Task: estimate the PBE result for ordered Mg0.5Zn0.5Se (space group Cmmm).
Answer: transverse wave speed c_T in a polycrystalline solid 1.814 km/s and Debye temperature derived from elastic moduli 204.2 K

Experimentally, TiS2 (P-3m1) has a Debye temperature of 234 K (calorimetric, from T^3 term below 7 K, low-temperature heat capacity).
Q: What does PBE+D3(BJ) give for TiS2 (space group Pa-3)?
A: The transverse wave speed c_T in a polycrystalline solid is 3.279 km/s and the Debye temperature derived from elastic moduli is 423.0 K.

Experiment gives unstrained InN (P63mc) a Debye temperature of 660 K (298 K).
Task: estimate the PBEsol result for rock-salt InN (space group Fm-3m) (in the HfN lattice).
Answer: transverse wave speed c_T in a polycrystalline solid 3.822 km/s and Debye temperature derived from elastic moduli 562.9 K

Task: estimate the PBE result for ordered Mg0.8Zn0.2Se (space group C2/m).
Answer: transverse wave speed c_T in a polycrystalline solid 2.963 km/s and Debye temperature derived from elastic moduli 356.9 K

Q: What does PBE give for B2 RuSi?
A: The transverse wave speed c_T in a polycrystalline solid is 3.524 km/s and the Debye temperature derived from elastic moduli is 503.3 K.

Q: What does MACE-MPA-0 (machine-learned potential) give for N3TaTiW (space group P-62m)?
A: The transverse wave speed c_T in a polycrystalline solid is 2.463 km/s and the Debye temperature derived from elastic moduli is 378.6 K.

In experiments on Co (P63/mmc), the transverse speed of sound is 3.04 km/s (polycrystal) and the Debye temperature is 385 K (moderate-temperature value).
Q: What does AM05 give for hcp Co (space group P63/mmc)?
A: The transverse wave speed c_T in a polycrystalline solid is 3.596 km/s and the Debye temperature derived from elastic moduli is 549.0 K.

When VSi2 (P6422) is measured, the transverse speed of sound is 5.54 km/s (by ultrasonic measurement) and the Debye temperature is 560 K (calorimetric).
Task: estimate the r2SCAN result for C40 VSi2 (space group P6422).
Answer: transverse wave speed c_T in a polycrystalline solid 5.857 km/s and Debye temperature derived from elastic moduli 826.7 K